According to DFT (r2SCAN), In4MgNa3 (P4/mmm) has a total magnetic moment per atom of 0.00 μB/atom.
At the DFT (r2SCAN) level, Th2GeTe (R-3m) shows a volume per atom of 30.3 A^3/atom.
At the DD-RSH-CAM with spin-orbit coupling level, BaKCl3 (P3m1) shows an offset of the lowest direct gap above the band gap calculated with DD-RSH-CAM of 0.12 eV.
According to r2SCAN+rVV10, Rb2N3I (P4/mbm) has a ρ of 3.68 g/cm^3, a decomposition energy (negative if stable) of -12 meV atom⁻¹ and a cohesive energy (E_coh) of 3.66 eV per atom.
According to r2SCAN+rVV10, PdNiSb2 (P-3m1) has a ρ of 9.12 g/cm^3, a cohesive energy (E_coh) of 4.09 eV per atom and a density of states at the Fermi level of 0.389 per eV per atom.
According to r2SCAN+rVV10, SnZnSrS4 (Ama2) has a formation enthalpy of -1.21 eV per atom.
According to DFT (r2SCAN), BiPb2NaO6 (R3) has a total magnetic moment per atom of 0.00 μB/atom.
According to hybrid DFT (HSE06), alpha-MnS (Fm-3m) has a computed minimum direct band gap of 3.46 eV.
At the r2SCAN+D4 level, Hg2MoO4 (P2/c) shows a ρ of 7.01 g/cm^3.
At the hybrid DFT (HSE06) level, palladium thiophosphate (P-3m1) shows a computed minimum direct band gap of 2.85 eV, a ρ of 3.16 g/cm^3 and a decomposition energy (negative if stable) of -68 meV atom⁻¹.
According to r2SCAN+D4, Al2BiTe2 (P-3m1) has a formation enthalpy of -0.33 eV per atom.
At the DFT-PBEsol level, Pt4Pd3Ir3H2 (Pmm2) shows a formation enthalpy of -0.04 eV per atom.
According to r2SCAN, for the best-conducting or the mean polarisation, LaAgCd (P-6m2) (wavelength: 633, thickness: 10) has a lowest plasmon energy (best-conducting or mean polarization) of 3.83 eV.
According to isotropic Eliashberg theory in PBEsol, AuRa3 (R-3c) has an isotropic Eliashberg T_c of 0.0 K.
According to PBEsol, quasi-harmonic to first order, yttrium(III) sulfide (C2/m) has an average linear thermal expansion coefficient at room temperature (PBEsol) of 9.9 ppm/K, an average α_L (PBEsol, 300–1000 K) of 10.4 ppm/K and an average Grüneisen parameter at room temperature (PBEsol) of 0.97.
According to PBEsol, of the electrons alone, at long wavelengths, Th2NaN3 (Immm) has an optical index n of 2.790 and an optical anisotropy Δn of 0.189.
According to r2SCAN+rVV10, RbSbP2S6 (P21) has a formation enthalpy of -0.58 eV per atom.
At the r2SCAN+rVV10 level, Bi2ThB2O8 (R-3m) shows a total magnetic moment per atom of 0.00 μB/atom.
At the DFT (r2SCAN) level, PtCaNa2 (Cmcm) shows a volume per atom of 30.1 A^3/atom.
At the a learned potential level, KCd2 (Imma) shows a ΔE from this crystal to the lowest-energy alternative found by structure search (both optimized with a machine-learned interatomic potential) of -16 meV atom⁻¹.
At the hybrid DFT (HSE06) level, vacancy-ordered double perovskite cesium hexachlorogermanate shows a formation enthalpy of -1.52 eV per atom. In the lab, Cs2GeCl6 (Fm-3m) shows a formation enthalpy of -1451 kJ/mol, or -1.671 eV/atom (single crystal, 298 K).
According to hybrid DFT (HSE06), rock-salt BaTe (Fm-3m) has a volume per atom of 43.8 A^3/atom. Experimentally, it has a volume of 42.62 Å³/atom (diffraction).
At the DFT (r2SCAN) level, MnCoO4 (Cmmm) shows a ρ of 5.56 g/cm^3, a decomposition energy (negative if stable) of 28 meV atom⁻¹ and a cohesive energy (E_coh) of 4.75 eV per atom.
According to r2SCAN+rVV10, SbSO4Cl (P-1) has a formation enthalpy of -1.35 eV per atom.
According to DFT (r2SCAN), CaGa2F6 (R-3) has a total magnetic moment per atom of 0.00 μB/atom.
According to r2SCAN+rVV10, orthorhombic calcium chloride (Pnnm) has a total magnetic moment per atom of 0.00 μB/atom.
According to DFT-PBEsol, Pd5Mg3Li5Ge5 (R3m) has a formation enthalpy of -0.53 eV per atom.
At the r2SCAN+rVV10 level, Mg2GaN (P63/mmc) shows a width of the photon-energy interval showing hyperbolic behaviour of 1.53 eV, a chroma C* of 5, a CIE 1976 lightness (L*) of 82, an a* (CIE 1976 L*a*b*) of 1, a CIELAB b* of 5 and a lowest principal plasma energy of 2.77 eV.
According to G0W0 with spin-orbit coupling, Ba2NI (R-3m) has a computed band gap of 2.07 eV.
According to DFT (r2SCAN), AsSeI (Pmn21) has a computed minimum direct band gap of 1.39 eV.
At the r2SCAN+D4 level, SbOBr (Pnma) shows a ρ of 4.80 g/cm^3 and a decomposition energy (negative if stable) of 26 meV atom⁻¹.
According to DFT (r2SCAN), RhLaGe3 (I4mm) has a formation enthalpy of -0.80 eV per atom.